Computed values

magnesium orthogermanate (Fd-3m), +1% (110) biaxial strain by PET-MAD-S 1.6+D3(BJ) (machine-learned potential) => cell volume per atom 10 Å3/atom; vs observed: unstrained Mg2GeO4 (Fd-3m): volume 10.01 Å³/atom (diffraction)
InGaPAs (Pmm2) by WC => formation enthalpy -0.3 eV atom⁻¹